Simulation summary

[r2SCAN] Au1 Mg3 Zn8 (space group #160): atomic volume = 15.6 Å^3/atom
[r2SCAN] Ge2 Y2 Zr1 (space group #127): atomic volume = 23.0 Å^3/atom
[r2SCAN] Au1 Sn1 Sr2 (space group #11): atomic volume = 32.4 Å^3/atom
[r2SCAN] ordered La2AgGa0.5Al0.5 (space group #166): atomic volume = 27.9 Å^3/atom
[r2SCAN] Au4 Ca1 Mg1 (space group #191): atomic volume = 20.8 Å^3/atom
[r2SCAN] Ba2Ru2Ga5 (space group P4/mmm): atomic volume = 26.1 Å^3/atom
[r2SCAN] Cd2 F6 Sr1 (space group #162): atomic volume = 16.6 Å^3/atom
[r2SCAN] BaCoUS3 (space group Cmcm): atomic volume = 23.1 Å^3/atom
[r2SCAN] SrCuAu2 (space group R-3m): atomic volume = 22.6 Å^3/atom
[r2SCAN] Zr3Pd2Pt (space group P21/m): atomic volume = 19.0 Å^3/atom
[r2SCAN] Mo1 Nb1 Pt14 (space group #123): atomic volume = 15.4 Å^3/atom
[r2SCAN] O8 Pa3 U1 (space group #166): atomic volume = 13.6 Å^3/atom
[r²SCAN+rVV10] Au1 Si1 Te1 (space group #12): atomic volume = 24.1 Å^3/atom
[r²SCAN+rVV10] PdSe2 (space group Cmce): atomic volume = 21.1 Å^3/atom; vs measured: PdSe2 (Pbca): volume = 21.20 Å³/atom (diffraction)
[r²SCAN+rVV10] C29H33BNO2P (space group #1): atomic volume = 9.2 Å^3/atom
[r2SCAN] Ag2InF6 (space group P21/c): atomic volume = 16.0 Å^3/atom